Zr3Ti2Zn (space group P4/mmm), (110) surface, 6.4 Å film; DFT-PBEsol; γ_surf: 1.69 J m-2
ordered Ga0.75Al0.25P (space group I212121, orthorhombic), antimony-on-phosphorus substitution (next to 1 Al and 3 Ga), 1-in-16 replacement; DD-PBE0; theoretical widest DOS gap near the Fermi level EF: 1.937 eV; theoretical HOMO-LUMO energy gap ΔEHL: 1.937 eV
MgFe2 (space group P63/mmc, hexagonal); PET-OMat-S (machine-learned potential); elastic tensor component C44: 55.08 GPa; VRH Poisson's ratio: 0.234; longitudinal wave speed cL in a polycrystal: 5.624 km s⁻¹; vt (polycrystal): 3.314 km s⁻¹; ΘD (elastic): 455.7 K
YSc5Ga2N8 (space group Cm, monoclinic), neutral nitrogen monovacancy (site 8 of 8), 48-atom supercell, elemental reference states; MACE-MPA-0 (machine-learned potential); formation energy E_f: 3.10 eV
Cd4FeOSe4 (space group I-4, tetragonal); SevenNet-l3i5 (machine-learned potential); modulus of rigidity (Hill average): 12.93 GPa; E_VRH: 35.83 GPa; elastic tensor component C11: 65.51 GPa; elastic tensor component C12: 42.00 GPa; elastic tensor component C13: 47.40 GPa; elastic tensor component C33: 65.30 GPa
CdInPSe (space group R3m), (11-20) surface, 10.5 Å film; DFT-PBEsol; γ_surf: 0.51 J m-2
Hf2Zr3C2N3 (space group I4/mmm, tetragonal), (110) surface, t_film = 9.2 Å; hybrid DFT (HSE06); density of states within about 0.2 eV of the Fermi energy: 0.162 states/eV per atom
PtAu2Zn (space group P4/mmm), neutral Zn-on-Pt antisite, 32-atom cell, from the pure elements; DFT-PBEsol (remark: doubtful); formation energy E_f: 0.29 eV
CuGe3As4 (space group Pmn21, orthorhombic), antimony-on-arsenic substitution (site 1 of 3), 1-in-16 replacement; r2SCAN+D3(BJ)-ATM; density of states within about 0.4 eV of the Fermi energy: 0.239 states/eV per atom
InCrS3 (space group Cmc21, orthorhombic), freestanding sheet, 2-layer; DFT (LDA); IP: 6.09 eV
Ti3Pt2NiAl3 (space group P-62m, hexagonal); hybrid DFT (HSE06); elastic tensor component C33: 197.1 GPa; elastic tensor component C44: 104.0 GPa; maximum phonon frequency at Γ (simulation cell): 367.3 cm^-1; VRH Poisson's ratio: 0.300; longitudinal wave speed cL in a polycrystal: 5.791 km s⁻¹; vt (polycrystal): 3.098 km s⁻¹
Rh3NiAl6 (space group P3m1, trigonal), (11-20) surface, t_film = 4.1 Å; DFT-PBEsol; density of states within about 0.2 eV of the Fermi energy: 0.721 states/eV per atom
ScZr3Ru4 (space group R-3m, rhombohedral); DFT-PBEsol; theoretical E_gap: 0.00 eV
Ga2Te5 (space group I4/m, tetragonal), chromium-on-gallium substitution, 1-in-8 replacement; HISS (remark: doubtful); theoretical widest DOS gap near the Fermi level EF: 1.007 eV; vs experimental value: Ga2Te5 (I4/m): smallest direct gap 1.36 eV (film, optical absorption corrected for scattering)
Cs2AuAs (space group Cmcm, orthorhombic); hybrid DFT (HSE06); theoretical widest DOS gap near the Fermi level EF: 1.452 eV; theoretical HOMO-LUMO energy gap ΔEHL: 1.452 eV
MgZrPtAg (space group F-43m, cubic), (110) surface, t_film = 9.3 Å; DFT (r2SCAN); density of states within about 0.2 eV of the Fermi energy: 0.610 states/eV per atom
Ba2NiTe4O10Cl2 (space group P-1, triclinic), neutral chlorine monovacancy, 38-atom supercell, elemental reference states; hybrid DFT (HSE06); formation energy E_f: 3.15 eV
VPtGa (space group I4mm), neutral Pt vacancy, 27-atom cell; DFT (r2SCAN); average displacement of first-nearest-neighbor atoms away from the defect site: -0.050 angstrom; maximum host-atom displacement: 0.081 angstrom
ZrTiGe2O8 (space group I-4, tetragonal); MACE-MPA-0 (machine-learned potential); ΘD (elastic): 535.9 K
HfNb2Si2 (space group P4/mbm, tetragonal), (100) surface, t_film = 3.4 Å; MS0; theoretical E_gap: 0.00 eV
SrNi2Ge (space group R-3m, rhombohedral), (11-20) surface, t_film = 8.2 Å; OFR2 (remark: doubtful: it includes the strain energy of another functional's geometry); γ_surf: 1.26 J m-2
imiterite (Ag2HgS2), (010) surface, t_film = 3.9 Å; DFT-PBEsol; IP: 5.37 eV
HfTaNb2Ni4Si8 (space group I4mm, tetragonal); HSE03; theoretical E_gap: 0.00 eV
InAlTe3 (space group Cmc21, orthorhombic); rVV10 (remark: doubtful: the gap is so narrow that the bands may be inverted); conduction-band effective mass: 0.09 m_0